Crystal  Space group  Case  expt.  Theory  Remark  Result
pyrite-type zinc disulfide  -  -  -  DFT-r2SCAN  -  optical permittivity ε_opt 7.54; wavenumber of the lowest optical phonon at the Γ point 77 1/cm; highest zone-centre vibrational frequency including the LO shift 502 1/cm
Tl3(SO4)F  P-43m, no. 215  -  -  DFT-HSE06  -  calculated Eg 3.39 eV
LiNbB4  P6/mmm  -  -  phonons alone in PBEsol, at 300 K  -  electron λ_mfp(300 K) 34.9 nm
KMn4As3  P4/mmm, no. 123  -  -  r2SCAN+rVV10  or more  maximum eigenvalue of the hole effective-mass tensor 50 mₑ
NaTe  P6_3/mmc, no. 194  -  -  r2SCAN+rVV10  -  volume per atom 31.7 Å3/atom
YAlSi  I4_1md, no. 109  -  -  DFT-r2SCAN  -  density 3.93 g/cm^3; cohesive energy Ec 4.80 eV/atom; electronic density of states at the Fermi level N(EF) 0.069 per eV per atom
Bi2Ti2PoS4  P-6m2  -  -  r2SCAN+D4  -  net magnetization 0.00 Bohr magnetons per atom
HgSi2O4  F-43m, no. 216  -  -  DFT-HSE06  -  calculated Eg 4.67 eV
SrPt2Cd4  P4_2/mnm, no. 136  -  -  DFT-r2SCAN  -  density 10.03 g/cm^3; ΔE vs. competing phases -27 meV per atom; cohesive energy Ec 3.02 eV/atom; electronic density of states at the Fermi level N(EF) 0.32 per eV per atom
Th4SbTe3  Pm-3m, no. 221  -  -  DFT-r2SCAN  -  heat of formation -1.15 eV/atom
Ta2O4ICl  Amm2  -  -  DFT-HSE06  -  calculated Eg 1.50 eV
SrCaTl14  P4mm  -  -  DFT-r2SCAN  -  volume per atom 29.6 Å3/atom
dihafnium sulfide (Hf2S)  P6_3/mmc, no. 194  -  -  DFT-r2SCAN  -  e-ph-limited resistivity at 300 K, minimised over current direction 41.54 μΩ-cm
chalcopyrite silver gallium diselenide  -  -  band gap 1.7 eV (optical absorption edge), density 5.741 g/cm³ (tetragonal, single crystal)  DFT-HSE06  -  calculated direct gap Eg^dir 1.39 eV; density 5.54 g/cm^3; ΔE vs. competing phases -65 meV per atom
Y2HgS4  Fd-3m, no. 227  temperature: 300  -  DFT-r2SCAN  -  four-phonon contribution to the total scattering rate of heat-carrying phonons at 300 K (BTE, r2SCAN) 14 %; Λ at κ_cum/κL = 0.5 (r2SCAN phonon BTE, 300 K) 6.6 nm
AsTeI  R3m, no. 160  -  -  HSE06+D3  -  heat of formation -0.10 eV/atom